Simulation summary

Mg4Pt5Al (space group P4/mmm) by DFT (PBEsol) -> density of electronic states g(E) within roughly 0.4 eV on either side of the Fermi level 0.245 states/eV per atom
CdI$_{2}$ (space group No. 166), 2D form, layer count 1 by HISS -> calculated E$_{g}$^dir 4.045 eV, hole effective mass m$_{h}$* harmonically averaged over directions 0.636 m0; vs measured: CdI2 (P63mc): smallest direct gap = 3.8 eV (at an unstated temperature, by optical reflectivity, on a single crystal)